With BEEF-vdW, we obtain for Li3La3RuPd2 (P-62m) a volume of 22.5 Å³/atom.

Calculations on BaCa6Bi2SiO6 (Cmcm) with r²SCAN yield a net magnetic moment of 0.00 μB/atom.

Calculations on Gd2Ge2O7 (Fd-3m) with r²SCAN yield a bulk modulus of 210 GPa.

With r²SCAN, we obtain for InAl2BO6 (Pnma) a density of 4.91 g/cm³, an energy above competing phases of 56 meV/atom and a cohesive energy of 6.02 eV/atom.

Calculations on Ti2Nb4N3Cl5F (Cm) with r²SCAN+D4 yield a shear modulus of 16 GPa and a Young's modulus of 42 GPa.

With r²SCAN, we obtain for double perovskite Ba2CdWO6 (Fm-3m) a density of 7.57 g/cm³, an energy above competing phases of -31 meV/atom and a cohesive energy of 5.64 eV/atom.

With r²SCAN, we obtain for V3Ru (Fm-3m) a formation energy of -0.33 eV/atom.

Calculations on a (112)-oriented Zr6ON2 surface (Pnnm) with r²SCAN yield a surface energy of 1.88 J/m2.

With r²SCAN, we obtain for interstitial N in Lu3Si2 (P4/mbm) a binding energy of one added N atom of 3.26 eV, a volume that one added N atom takes up of 2.6 Å³ and a change of the cell's net moment with one N atom added of -0.92 μB.

Calculations on orthorhombic SnWO4 with LDA yield a formation energy of -2.19 eV/atom. Measurements on SnWO4 (phase not stated) find a formation enthalpy of -1163 kJ/mol (298 K).

With r²SCAN, we obtain for Nb5N6 (P63/mcm) a shear modulus of 166 GPa and a Young's modulus of 419 GPa.

Calculations on Ca3SnO (P63/mmc) with QSGW yield a least direct gap by QSGW of 1.09 eV.

With r²SCAN+rVV10, we obtain for Cd3SbI3 (Cmc21) a density of 5.00 g/cm³, an energy above competing phases of 38 meV/atom and a cohesive energy of 2.04 eV/atom.

Calculations on Cr3B4 (Immm) with r²SCAN yield a net magnetic moment of 0.00 μB/atom.

Calculations on Bi12TaO20 (I23) with r²SCAN+rVV10 yield a volume of 16.2 Å³/atom.

With r²SCAN, we obtain for Ta15C13 (R-3m) a density of 14.56 g/cm³, an energy above competing phases of 14 meV/atom, a cohesive energy of 8.49 eV/atom and a states at Fermi level of 0.29 per eV per atom.

With r²SCAN, we obtain for MnPd6Pb (R-3m) a volume of 15.9 Å³/atom.

With G₀W₀@r²SCAN (with r²SCAN's spin-orbit coupling added), we obtain for MgTl2SiP4 (I-42m) a calculated least direct gap by G0W0 with spin-orbit coupling of 1.29 eV and a calculated excess of the least direct gap over the band gap by G0W0 with spin-orbit coupling of 0.00 eV.

With HSE06+D3, we obtain for WBSe3 (R3m) a formation energy of -0.47 eV/atom.

With HSE, we obtain for La2PtSb2 (I-42d) a calculated band gap of 0.00 eV.

With HSE, we obtain for BaZnSi3P4 (P21/m) a calculated band gap of 1.29 eV.

Calculations on BiNb9O25 (I-4) with HSE yield a calculated least direct gap of 3.10 eV.

With r²SCAN, we obtain for chalcopyrite CuInS2 (I-42d) a volume of 21.2 Å³/atom. Experiment gives it a volume of 21.20 Å³/atom (diffraction).

Calculations on Cu3VSe4 (Pmn21) with r²SCAN yield a density of 5.49 g/cm³, an energy above competing phases of 89 meV/atom and a cohesive energy of 3.80 eV/atom.

With r²SCAN+rVV10, we obtain for Sc7PbB12Bi (Pmm2) a net magnetic moment of 0.00 μB/atom.

With r²SCAN, we obtain for Rb2GeBr4 (P21/m) a formation energy of -1.40 eV/atom.

Calculations on Ta2Te2O11 (C2/c) with HSE yield a calculated least direct gap of 3.02 eV, a density of 7.45 g/cm³ and an energy above competing phases of 8 meV/atom.

With HSE, we obtain for Nd3Cu2Hf(PO4)(SO4)3(TeO3)4 (P1) (remark: 4f levels left out) a calculated band gap of 4.07 eV.

Calculations on In11IrSi12Se36 (P321) with HSE06+D3 yield a formation energy of -0.58 eV/atom.

Calculations on Mg3Ni4ScTi8O24 (R3) with r²SCAN yield a bulk modulus of 191 GPa.

Calculations on V3O (C2/m) with GGA-PBEsol yield a net magnetic moment of 0.00 μB/atom.

With HSE06 with spin-orbit coupling, we obtain for Hg2Be2AuAlTe6 (C2) a calculated band gap of 1.26 eV.